formula; space group; case; observed; theory; remark; result
RbKCaH4; I4mm, #107; +5.4% [001]/[100] shear strain; -; SevenNet-l3i5 (machine-learned potential); -; "E(ε) − E(0) 2.525 meV per atom; shear stress τ 0.715 GPa"
ordered Sn0.25Si0.375Ge0.375; Pm, #6; -; -; r2SCAN; -; "shortest Ge–neighbor distance in the first coordination shell 2.385 Å; maximum distance from Ge to its first-shell neighbors 2.651 Å"
Sc2TaPt3; Immm; -; -; SevenNet-l3i5 (machine-learned potential); without LO-TO splitting; highest Γ-point phonon frequency 204 cm⁻¹
AlAs; P42/mnm, #136; uniaxially strained by -2.4% along [110]; unstrained AlAs (F-43m): volume 22.67 Å³/atom (diffraction); GFN1-xTB (tight binding); -; mean atomic volume 22.8 Å³ per atom
Ni2Co3; R-3m, #166; -; -; LDA; -; "density of states within about 0.2 eV of the Fermi energy 1.067 states/eV per atom; spin polarization near the Fermi level -68.65 %; largest atomic spin magnetic moment 1.598 μ_B"
TiNbMoAl; P4mm, #99; -; -; PET-OMAD-S (machine-learned potential); -; mean atomic volume 16.1 Å³ per atom
Cu2TeF6; P-31m, #162; -; -; DD-RSH-CAM; -; calculated band-gap energy 4.14 eV
Ta5Pd2; I4/mmm, #139; (001) biaxial strain, ε = +2.4%; -; HSE06; -; calculated band-gap energy 0.00 eV
Nb6Cu3Ag; Amm2; -1.5% biaxial strain in the (010) plane; -; HSE06; -; calculated band-gap energy 0.00 eV
ScBiO4; C2/c, #15; -; -; PET-OMat-S (machine-learned potential); -; mean atomic volume 12.5 Å³ per atom
BaSrBiTaO6; Cm, #8; -; -; LC-ωPBE; -; mean atomic volume 15.2 Å³ per atom
HfTi4S4Se6; P3m1; -2.4% uniaxial strain along [1-100]; -; LDA; -; calculated band-gap energy 0.00 eV